Calculated properties

According to LC-ωPBE, SiSSe in P2₁/c (-2% uniaxial strain along [001]) has a calculated band gap of 8.80 eV.

At the M06-SX level, Cd₂ScPd₃ in P4/mmm shows a calculated band gap of 0.00 eV.

According to HSE06, Cd₂Pb₃S₃Se₂ in Imm2 (on the lattice of Cd2Hg3S3Se2) has a calculated band gap of 0.98 eV.

At the PBEsol level, Na₂LaYS₄ in P2/m (on the lattice of Na2LaYSe4) shows a calculated band gap of 2.53 eV.

According to HSE06@PBE, ordered Sn₀.₇₅Ge₀.₂₅O₂ in Pmmm (+1% biaxial strain in the (010) plane, other dimensions held) has a calculated band gap of 2.37 eV.

At the r2SCAN0 level, ordered Sn₀.₂₅Ge₀.₇₅Se₀.₇₅Te₀.₂₅ in Amm2 shows a calculated band gap of 1.11 eV.

According to PBE0, Pb2Zn2Se3Te in C2 has a calculated band gap of 1.95 eV.

At the PBEsol level, Ca₂W₂N₅ in C2/m (+4.5% shear strain between [010] and [001]) shows a calculated band gap of 0.00 eV.

In experiments on CoCl2 (R-3m), the optical gap is 3.35 eV (single crystal, charge-transfer absorption edge). At the optB88-vdW level, CoCl₂ in Fm-3m (remark: not the ground state) shows a calculated band gap of 0.64 eV.

According to rev-vdW-DF2, Bi3SbSe2Te4 in Pm (+2% biaxial strain in the (010) plane, other dimensions held) has a calculated band gap of 0.15 eV.

According to v2-sregTM, NiCuAl in Imma (at 4.5 GPa) has a calculated band gap of 0.00 eV.

As measured, unstrained SiC (6H, P63mc) has a band gap of 3.02 eV. According to HSE06, 36H-SiC in P3m1 (+3% uniaxial strain along [0001]) has a calculated band gap of 2.61 eV.

According to HSE06, WRhNi₂ in P4/mmm (on the lattice of TaRhNi2) has a calculated band gap of 0.00 eV.

At the HSE06 level, Y₂IrCu₃ in R-3m (on the lattice of Y2IrNi3) shows a calculated band gap of 0.00 eV.

At the PBEsol level, Au4B in R-3m (-1.6% biaxial strain in the (0001) plane) shows a calculated band gap of 0.00 eV.

At the LDA level, ordered VReS₀.₅Te₃.₅ in P3m1 shows a calculated band gap of 0.00 eV.

At the rev-vdW-DF2 level, Pb₂BiTaO₆ in C2/m shows a calculated band gap of 1.80 eV.

According to GAM, Ga₂AlAs₂P in P3m1 has a calculated band gap of 0.75 eV.

At the rVV10 level, C6Al2Cl10N2S4 in P-1 (-2% uniaxial strain along [001]) shows a calculated band gap of 0.72 eV.

At the LDA level, Ag₅PdAl₉ in R3 (+3.6% biaxial strain in the (10-10) plane) shows a calculated band gap of 0.00 eV.

At the HSE06 level, Zr₄HfMoN₆ in C2/m shows a calculated band gap of 0.00 eV.

As measured, unstrained Mn3Ge (phase not stated) has a band gap of 0 eV (a metal, no gap). According to PBEsol, Mn₃Ge in Pm-3n (on the lattice of Mo3Ge) has a calculated band gap of 0.00 eV.

According to GW (G0W0 from HSE06), Cs₂PbF₆ in Fm-3m (on the lattice of Cs2SnF6) has a calculated band gap of 8.06 eV.

According to r2SCAN, Ir₃AgCu₄ in Pmm2 has a calculated band gap of 0.00 eV.

Measurements on Cu2CdSiS4 (Pmn21) find a band gap of 2.45 eV (orthorhombic). According to PBEsol+D3(BJ), wurtzite-stannite Cu₂CdSiS₄ has a calculated band gap of 0.95 eV.

According to LDA, CsAgAu₂Se₂ in C2/m has a calculated band gap of 1.89 eV.

At the PBEsol+SOC level, CaPd₃B in Pm-3m shows a calculated band gap of 0.00 eV.

At the PBEsol+D3(BJ) level, Sb2S7 in P-1 (-3% biaxial strain in the (001) plane, other dimensions held) shows a calculated band gap of 0.94 eV.

According to PBEsol, CoIn2TiO6 in R3 (+2.25% biaxial strain in the (0001) plane) has a calculated band gap of 0.17 eV.

According to HSE06, Ni2SbAsO8 in Imm2 (remark: doubtful) has a calculated band gap of 1.66 eV.

According to HSE06, Hf₂Te in Cmcm (on the lattice of Ti2Te) has a calculated band gap of 0.00 eV.

According to HSE06, LaZnGa₃ in I-4m2 has a calculated band gap of 0.00 eV.